DFT results

crystal	space group	system	method	remark	result	lab value
indium nitride	-	(10-10) face, 9.2 Å film	CHGNet 0.3.0 (machine-learned potential)	-	surface energy 0.7 J m⁻²	-
indium phosphide	#194	-	GGA-PBE	-	V/N 22 Å³ per atom	InP (F-43m): volume = 25.41 Å³/atom (diffraction)
RuCuAl4	#166	Si incorporated on the Al sublattice (10-fold site), 1 in 16	r²SCAN	doubtful: it includes the strain energy of another functional's geometry	ΔE_sub -0.4 eV	-
Ga2Al2N3As	#156	neutral Al-on-As antisite defect, 32-atom cell, from the pure elements	GGA-PBEsol	doubtful: it includes the strain energy of another functional's geometry	ΔE_f -0.2 eV	-
Cd2ZnTe3	#156	(11-20) face, 9.0 Å film	PBE+D3(BJ)	-	ionisation energy 5.2 eV	-
ordered Si0.5Ge0.5	#119	(100) face, 5.9 Å film, hydrogen-capped	GGA-PBE	-	ionisation energy 4.7 eV	-
ScZnInO4	#160	-	HSE	-	theoretical band gap 3.5 eV	-
MgCoO2	#7	neutral Mg interstitial, 32-atom cell, from the pure elements	GGA-PBEsol	-	ΔE_f -1.6 eV	-
LaCoTe	#216	-	SevenNet-0 (machine-learned potential)	-	V/N 23 Å³ per atom	-
HfTi2N2O	#107	neutral Ti vacancy (next to 5 N and 1 O), 30-atom cell, from the pure elements	LDA	-	ΔE_f 2.0 eV	-
HfZrTiN3	P3m1	C substituting for N (next to 3 Hf and 3 Zr), 1 in 12	GGA-PBEsol	-	unit-cell parameter a 3.146 Å; unit-cell parameter c 7.644 Å; average distance from the dopant site to its 6 nearest neighbors 2.250 Å; per-atom volume change ΔV/V_0 0.690 %	-
Ge6S2SeTe3	#1	neutral Ge vacancy (site 5 of 6), 24-atom cell, from the pure elements	GGA-PBE	doubtful: it includes the strain energy of another functional's geometry	ΔE_f 0.4 eV	-
SrZn2Cu3	P6/mmm	-	GGA-PBE	-	electronic density of states near the Fermi level (within about 0.4 eV) 0.377 states/eV per atom	-
CoNiB2	Amm2	(010) surface, 8.6 Å film	GGA-PBEsol	-	electronic density of states near the Fermi level (within about 0.2 eV) 0.512 states/eV per atom	-
molybdenum disulphide	-	Cl incorporated on the S sublattice in a sheet, 12.5% Cl	r²SCAN	doubtful: the moment doesn't fit the electron count, so bands are partly filled on this k-mesh	net spin magnetization integrated over the cell 0.520 μ_B; largest on-site spin moment 0.184 μ_B	-
YCBr	#12	freestanding sheet, 1 layer	LDA	-	work function 4.9 eV	-
Sn2Pb3Ge3Te2Se6	#8	-	rVV10	-	V/N 29 Å³ per atom	-
SnGeF4	P21	sheet, 2 layers	r2SCAN+rVV10+SOC	doubtful: it includes the strain energy of another functional's geometry	cleavage energy E_cl 0.4 J m⁻²	-
eitelite Na2MgC2O6	-	-	GGA-PBE	-	V/N 11 Å³ per atom	volume = 10.54 Å³/atom (diffraction)
ordered Sc0.5Al0.5N	#156	(11-20) face, 8.3 Å film	HSE	-	ionisation energy 4.9 eV	-
Ca2SbCl	#156	(11-20) face, 9.2 Å film	GGA-PBEsol	-	surface energy 0.5 J m⁻²	-
Hf2ZrC3	#164	-	GGA-PBEsol	-	electronic density of states near the Fermi level (within about 0.2 eV) 0.144 states/eV per atom	-
Sc5InN6	#12	(100) face, 9.5 Å film	GGA-PBE	-	ionisation energy 3.1 eV	-
W2CO	#156	(11-20) face, 7.3 Å film	GGA-PBEsol	-	CBM depth below vacuum 4.5 eV	-